Simulation summary

SnSeTe (space group No. 186) by rev-vdW-DF2 => formation energy -0.10 eV/atom
ordered Ba0.5Ca0.5TiO3 (space group No. 123), biaxially strained by -2.4% in the (110) plane by PBE => theoretical smallest direct gap 2.038 eV
AgCu3O2 (space group No. 166) by vdW-DF-cx => theoretical smallest direct gap 0.701 eV
WMo2ReS8 (space group No. 156), biaxially strained by +0.5% in the (0001) plane by PBE => magnetic moment 0.03 μB/atom
LaAgAl3 (space group No. 107) by AM05 => volume 20.7 Å³/atom
GaN, under uniaxial strain of +2.4% in the [1-100] direction by HSE06@PBE => theoretical smallest direct gap 3.047 eV [experimental value: unstrained GaN (wurtzite, P63mc): band gap 3.51 eV (2 K)]
ordered Cu2Sb0.25As0.75 (space group No. 38), biaxially strained by -0.5% in the (010) plane by PBEsol => density of states within about 0.4 eV of the Fermi level 0.310 states/eV per atom
CuC5N3H4S (space group No. 4), biaxially strained by +1% in the (001) plane by PBE+D3(BJ) (remark: doubtful) => hole mass (harmonic mean over directions) 2.084 m_e
RuNiGe2 (space group No. 26), biaxially strained by +1.2% in the (001) plane by vdW-DF-cx => density of states within about 0.2 eV of the Fermi level 0.275 states/eV per atom
cubic perovskite BaZrO3 by r²SCAN (remark: without LO-TO splitting) => highest zone-center phonon 496 cm-1 [experimental value: highest zone-centre phonon 516 cm⁻¹ (cubic perovskite, single crystal, infrared reflectivity with Kramers-Kronig analysis)]
LaYO3 (space group No. 156), at p = 5 GPa by HSE06@PBE => theoretical band gap 5.89 eV
alpha-Sn (space group Fd-3m) by WC => Poisson's ratio (Hill average) 0.283, Vickers hardness (empirical estimate) 3.280 GPa, longitudinal speed of sound in a polycrystal 3.592 km/s, transverse speed of sound in a polycrystal 1.978 km/s, elastic Debye temperature 199.7 K [experimental value: Debye temperature 210 K (gray, calorimetric, low-temperature limit); Sn (I41/amd): Poisson's ratio 0.36, longitudinal speed of sound 3.32 km/s (293 K, isotropic solid), transverse speed of sound 1600 m/s, or 1.6 km/s (polycrystal); Sn (bct, I41/amd): Vickers hardness 5 kgf/mm² (annealed)]